Simulation summary

At the r2SCAN meta-GGA level, tetragonal Ba2CrNbS4O2 in I4/mmm, No. 139 (remark: not the ground state; doubtful: the cell and its end members may not have kept one structure) shows an enthalpy of mixing ΔH_mix from the Fm-3m end members Ba2CrNbO6 and Ba2CrNbS6 of 49.73 meV atom⁻¹. At the BLYP level, monoclinic MgCdTeS in Pm, No. 6 shows an enthalpy of mixing ΔH_mix from the Pm end members MgCdTe2 and MgCdS2 of 25.59 meV atom⁻¹. At the r2SCAN meta-GGA level, InAl2AsSb2 in P3m1 shows a calculated band gap of 0.21 eV. At the HISS level, T′-phase lanthanum cuprate (+1% biaxial strain in the (110) plane) shows a volume of 14.4 Å^3/atom. Measurements on unstrained La2CuO4 (Cmce) find a volume of 13.58 Å³/atom (diffraction). At the r2SCAN meta-GGA level, cubic ZnCd3S4 in P-43m, No. 215 shows an ε(0) of 9.1. At the HSE06 hybrid DFT level, monoclinic Y5InN6 in P2/m, No. 10 (+2.4% biaxial strain in the (010) plane, other dimensions held) shows a calculated minimum direct band gap of 1.609 eV, a strain energy of 20.31 meV atom⁻¹ and an average in-plane stress (tensile positive) of 9.053 GPa. At the PET-OMAD-S (machine-learned potential) level, Y2PtZn in Amm2 shows a lowest zone-centre optic mode frequency (negative when imaginary) of 96.13 cm-1. At the rVV10 level, monoclinic HfZrSnS6 in Cm, No. 8 shows a lowest zone-centre optic mode frequency (negative when imaginary) of 47.89 cm-1. According to rev-vdW-DF2, orthorhombic silver thioarsenate in Pmn2_1, No. 31 has a calculated band gap of 0.27 eV. At the DFT (PBEsol) level, rhombohedral Cd3Mg2S5 in R3m, No. 160 (remark: doubtful) shows a Tr(κ_L)/3 at 300 K of 8.545 W m⁻¹ K⁻¹, a lattice contribution to the thermal conductivity normal to the c axis at 300 K of 10.35 W m⁻¹ K⁻¹, a κ_ph ∥ c at 300 K of 4.925 W m⁻¹ K⁻¹ and an average lattice thermal conductivity of the isotopically pure crystal at 300 K of 8.820 W m⁻¹ K⁻¹. At the MACE-MPA-0 (machine-learned potential) level, trigonal Ga5AlSb4As2 in P3m1, No. 156 shows a volume of 28.2 Å^3/atom. At the HSE06 hybrid DFT level, orthorhombic BeZn2Te3 in Imm2, No. 44 shows a calculated band gap of 2.79 eV. At the GW (G0W0 from HSE06) level, tetragonal PbHg4Se4Te in I-4m2, No. 119 shows a calculated minimum direct band gap of 0.476 eV. According to PET-MAD-S 1.6 (machine-learned potential), tetragonal magnesium indium selenide in I-42m, No. 121 (+1.6% biaxial strain in the (110) plane, other dimensions held) (remark: without LO-TO splitting) has a highest Γ-point phonon frequency of 276 cm-1. According to PBEsol+DMFT, tetragonal ZrTaFe2 in P4/mmm, No. 123 has a calculated band gap of 0.00 eV. According to r2SCAN meta-GGA, Rb2InBiI6 in R-3 (on the lattice of Cs2InBiI6) has a lowest zone-centre optic mode frequency (negative when imaginary) of 22.49 cm-1, a mean electronic dielectric constant ε_∞ of 5.436 and an orientationally averaged refractive index in the long-wavelength limit of 2.332. According to DFT (PBEsol), NaIn3P2Te2 in P-4m2 (-3% biaxial strain in the (001) plane) has a volume of 29.9 Å^3/atom. At the HSE06 hybrid DFT level, InGa4PAs4 in R3m (at 2 GPa) shows a calculated band gap of 1.07 eV. At the SevenNet-l3i5 (machine-learned potential) level, rhombohedral MgLu2CoO6 in R-3, No. 148 shows a volume of 11.0 Å^3/atom. According to DFT (PBEsol), trigonal CaMg2P2 in P-3m1, No. 164 has a ΔH_f of -0.98 eV atom⁻¹. At the DFT (PBEsol) level, hexagonal Y3PdAl3Ge2 in P-62m, No. 189 shows a ΔH_f of -0.88 eV atom⁻¹. At the HISS level, monoclinic vanadium tetraphosphide in C2/c, No. 15 shows a calculated band gap of 0.00 eV. According to HSE06 hybrid DFT, Hf4PtCu in P4/mmm has a DOS within ~0.2 eV of E_F of 0.490 states/eV per atom, a Hill shear modulus of 58.29 GPa, a modulus of elasticity (Hill average) of 152.8 GPa, a C11 of 228.4 GPa, a C12 of 83.22 GPa and a C13 of 105.3 GPa. At the optB88-vdW level, IrB in P-6m2 shows a lowest zone-centre optic mode frequency (negative when imaginary) of 354.8 cm-1. According to DFT (PBEsol), trigonal Ti2Mo3WC3 in P3m1, No. 156 has a C33 of 459.6 GPa, a C44 of 99.65 GPa, a Poisson's ratio from the Hill-averaged bulk and shear moduli of 0.279, a v_L (polycrystal) of 6.881 km/s, a shear sound speed (polycrystalline) of 3.812 km/s and an elastic-constant Debye temperature T_D of 547.9 K. According to HSE06 hybrid DFT, Mn3ZnS2Te2 in R3m (remark: not the ground state) has a largest local spin magnetic moment μ_spin of 4.604 Bohr magnetons. According to r2SCAN meta-GGA, PtNiAl2 in P4/mmm has a ΔH_f of -0.83 eV atom⁻¹. According to r2SCAN meta-GGA, tetragonal SnSiO4 in I-4, No. 82 has a lowest zone-centre optic mode frequency (negative when imaginary) of 120.9 cm-1. According to DFT (PBEsol), MnP-type WP in Pnma (+1% uniaxial strain along [100]) has an electron-phonon mass enhancement parameter λ of 0.437 and an average distance an electron travels between collisions at 300 K of 4.885 nm. Measurements on unstrained WP (Pnma) find an electron–phonon coupling constant of 0.453 (single crystal, by McMillan's formula, McMillan formula). According to r2SCAN meta-GGA, orthorhombic CdZn2O3 in Cmc2_1, No. 36 has an a of 3.326 Å, a unit-cell parameter b of 17.75 Å, a c of 5.339 Å, a density of 6.137 g/cm^3 and an average distance from each atom to its closest neighbor of 1.998 Å. According to rev-vdW-DF2, B2 rhodium aluminide in Pm-3m, No. 221 (-1% biaxial strain in the (110) plane) has a volume of 13.3 Å^3/atom. According to DFT (PBEsol), orthorhombic In4Ga2NPSb4 in Pmm2, No. 25 has a volume of 26.9 Å^3/atom.